{"formula": "SnGe4S4Te", "sg": "R3m", "case": "(11-20) surface, 3.9 Å film", "xc": "r2SCAN meta-GGA", "remark": "doubtful: it includes the strain energy of another functional's geometry", "γ_surf [J/m²]": 0.06}
{"formula": "NbRh", "case": "(001) slab, thickness ≈ 11 Å, Zr substituted for the outermost Nb", "xc": "DFT (PBEsol)", "mean nearest-neighbour distance [Å]": 2.680, "thickness excluding van der Waals radii [Å]": 9.299, "substituent–host nearest-neighbor distance in the film [Å]": 2.710}
{"formula": "ZrTeS4", "sg": "P2/m", "case": "atomically thin sheet, 4-layer-thick film", "xc": "HISS+SOC", "electron affinity (EA) [eV]": 4.74}
{"formula": "Pd2Au", "sg": "I4/mmm", "xc": "BEEF-vdW", "electronic density of states near the Fermi level (within about 0.4 eV) [states/eV per atom]": 1.242}
{"formula": "CoPt3", "sg": "Pmmm", "case": "Ni incorporated on the Co sublattice (Ni_Co), 1 out of 8", "xc": "DFT (PBEsol)", "a [Å]": 2.709, "length of lattice vector b [Å]": 3.803, "c-axis lattice parameter [Å]": 5.472, "avg. dopant–NN distance (12 neighbors) [Å]": 2.698, "atomic volume change ΔΩ/Ω0 [%]": -0.038}
{"formula": "Y6GaSb2", "sg": "P-62m", "case": "(10-10) surface, slab thickness = 21.2 Å", "xc": "SG4", "electronic density of states near the Fermi level (within about 0.2 eV) [states/eV per atom]": 1.395}
{"formula": "Hf3ZrS5Te3", "sg": "Pm", "case": "neutral vacancy on the S sublattice (V_S) (site 1 of 5), 24-atom simulation cell, with respect to the elemental phases", "xc": "r2SCAN+D3(BJ)", "defect formation enthalpy ΔHf [eV]": 4.66}
{"formula": "Cu2SnBr6", "sg": "R-3", "xc": "TM", "remark": "doubtful: it includes the strain energy of another functional's geometry", "heat of formation [eV atom⁻¹]": -0.62}
{"formula": "Sr4CdInSnSi", "sg": "Cm", "xc": "MS-B86bl", "remark": "doubtful: it includes the strain energy of another functional's geometry", "heat of formation [eV atom⁻¹]": -0.44}
{"formula": "Cs3Au2Br", "sg": "P4/mmm", "case": "(101) surface, slab thickness = 8.0 Å", "xc": "HSE06 hybrid DFT", "γ_surf [J/m²]": 0.26}
{"formula": "wurtzite-stannite Cu2HgSiSe4", "case": "W incorporated on the Hg sublattice (W_Hg), 1 out of 4", "xc": "DFT-LDA", "net magnetic moment of the simulation cell (spin only) [μB]": 1.904, "maximum site-projected spin moment [μB]": 1.220}
{"formula": "ZnMoO4", "case": "atomically thin sheet", "xc": "HSE06 hybrid DFT", "electron affinity (EA) [eV]": 4.27}
{"formula": "SnGe2C", "sg": "P-6m2", "case": "neutral vacancy on the Ge sublattice (V_Ge) (next to 1 C), 32 atoms/cell", "xc": "HISS", "remark": "doubtful: the moment doesn't fit the electron count, so bands are partly filled on this k-mesh", "calculated E_gap (HOMO-LUMO) [eV]": 0.000, "net magnetic moment of the simulation cell (spin only) [μB]": 1.5, "maximum site-projected spin moment [μB]": 0.629}
{"formula": "CsVCl6", "sg": "F-43m", "case": "(110) surface, slab thickness = 14.2 Å", "xc": "r2SCAN+SOC", "remark": "doubtful: it includes the strain energy of another functional's geometry", "γ_surf [J/m²]": 0.05}
{"formula": "Zr4Ag", "sg": "I4/mmm", "xc": "MS-PBEl", "calculated energy band gap [eV]": 0.00}
{"formula": "orthorhombic AgCNS", "xc": "PBEsol+D3(BJ)", "calculated maximum gap around the Fermi energy [eV]": 2.236, "calculated E_gap (HOMO-LUMO) [eV]": 2.236, "experimental value": "AgCNS (C2/c): band gap 3.4 eV (powder, nanostructure, diffuse reflectance)"}